| compound | symmetry | case | theory | remark | result | lab value |
|---|---|---|---|---|---|---|
| HgNaSe | C2/m | neutral interstitial xenon atom (Xe_i), 24-atom host supercell | PBEsol | doubtful: the cell, or its vacuum, may be too small for this result | calculated widest gap near the Fermi level 0.936 eV; calculated gap between filled and empty levels 0.936 eV | - |
| Al5InP2As4 | P3m1 | neutral missing indium atom (V_In), 48-atom host supercell | RS-DDH | doubtful: the moment doesn't fit the electron count, so bands are partly filled on this k-mesh | calculated widest gap near the Fermi level 0.543 eV; calculated gap between filled and empty levels 0.000 eV; net spin moment of the cell 1.5 μB; largest spin moment on one atom 0.331 μB | - |
| Al2HgPo4 | I-4 | - | DD-r2SCANH | - | calculated widest gap near the Fermi level 1.014 eV; calculated gap between filled and empty levels 1.014 eV | - |
| In5P3Sb2 | C2 | - | HSE06 | - | calculated widest gap near the Fermi level 0.761 eV; calculated gap between filled and empty levels 0.761 eV | - |
| MnCa2SbO6 | C2/m | arsenic dopant on an antimony site (As_Sb), sublattice concentration 1/4 | HISS | not the ground state | calculated widest gap near the Fermi level 3.282 eV; calculated gap between filled and empty levels 3.282 eV; net spin moment of the cell 16 μB; largest spin moment on one atom 3.485 μB | - |
| ZnHgCdS3 | P1 | neutral missing sulfur atom (V_S) (site 4 of 4), 24-atom host supercell | HSE06@PBE | - | calculated widest gap near the Fermi level 1.499 eV; calculated gap between filled and empty levels 1.499 eV | - |
| ordered SnS0.8Se1.2 | P3m1 | neutral missing selenium atom (V_Se) (site 2 of 6), 45-atom host supercell | DSH | - | calculated widest gap near the Fermi level 1.417 eV; calculated gap between filled and empty levels 1.417 eV | undoped SnS0.8Se1.2 (alloy, P-3m1): band gap 1.53 eV (300 K, piezoreflectance) |
| NbTeBr3 | P2/c | neutral missing bromine atom (V_Br) (site 1 of 3), 40-atom host supercell | DD-r2SCANH | - | calculated widest gap near the Fermi level 1.529 eV; calculated gap between filled and empty levels 1.529 eV; net spin moment of the cell 1 μB; largest spin moment on one atom 0.880 μB | - |
| Pb2CdSeTe2 | P-3m1 | Bi substituting for Te, 1 in 8 | SCAN | - | calculated widest gap near the Fermi level 0.256 eV; calculated gap between filled and empty levels 0.000 eV | - |
| Cu2ZnSnS4 | I-4 | Ni substituting for Zn, 1 in 4 | HSE06 | - | calculated widest gap near the Fermi level 0.722 eV; calculated gap between filled and empty levels 0.000 eV; net spin moment of the cell 2 μB; largest spin moment on one atom 1.297 μB | - |
| URbO3 | Pm-3m | - | r2SCANh | doubtful | calculated widest gap near the Fermi level 2.605 eV | - |
| Al3In3As2Sb4 | Cm | neutral missing aluminum atom (V_Al) (next to 2 As and 2 Sb), 36-atom host supercell | HSE06 | - | calculated widest gap near the Fermi level 0.710 eV; calculated gap between filled and empty levels 0.000 eV | - |